Simulation summary

* ordered Cs0.6Rb0.4Cl [P4/mmm]: HSE06@PBE theoretical band gap 6.19 eV
* In3GaSe2S2 [P3m1], -3% biaxial strain in the (0001) plane: HSE06@PBE theoretical band gap 1.90 eV
* TiNiGeSi [Pm], (001)-plane biaxial strain: +0.8%: DFT-PBEsol density of states within about 0.2 eV of the Fermi level 0.616 states/eV per atom, energy relative to the unstrained cell 1.075 meV/atom, mean in-plane stress, positive in tension 1.551 GPa
* LiInO2 [P-6m2], under 4 GPa: PET-MAD-S 1.6 (machine-learned potential) volume 11.9 Å³ per atom
* ScSn2TaO6 [Pmm2]: LAK electron effective mass 0.37 electron masses
* Hf2Zr2SnSe10 [R-3m]: DFT-PBEsol volume 22.9 Å³ per atom
* PbSnSSe [Amm2]: rev-vdW-DF2 hole mass (harmonic mean over directions) 0.143 m_e
* Hf2ZrCN2 [Imm2]: DFT-PBE volume 12.1 Å³ per atom
* hexagonal close-packed Rh: BLYP volume 15.0 Å³ per atom; vs measured: Rh (Fm-3m): volume 13.75 Å³/atom (diffraction)
* paraelectric LiNbO3, (11-20)-plane biaxial strain: -2%: DFT-PBE energy relative to the unstrained cell 9.314 meV/atom, mean in-plane stress, positive in tension -6.683 GPa
* ordered CdTe0.5Se0.5 [Cm], uniaxially strained by -3% along [010]: DFT-r2SCAN electron effective mass 0.09 electron masses
* SiGe [R-3m], -1% biaxial strain in the (0001) plane: GFN1-xTB (tight binding) volume 22.7 Å³ per atom
* Mg14AlBi [P-6m2]: SCAN theoretical band gap 0.00 eV
* antiperovskite Fe3PdN: DFT-PBEsol bulk modulus 216 GPa
* ordered Mo0.75W0.25SSe, two-dimensional crystal: DFT-HSE06 theoretical band gap 2.22 eV
* 3R-GaSe: PBE+D3(BJ) lattice constant a 3.780 Å, lattice constant c 23.80 Å, density 5.031 g/cm³, mean distance to the nearest neighbour 2.467 Å, shortest distance from Ga to its first shell of neighbours 2.451 Å, longest distance from Ga to its first shell of neighbours 2.483 Å; vs measured: a = 3.755, c = 23.91 Å (γ (3R)); GaSe (hexagonal, layered): density 5.03 g/cm³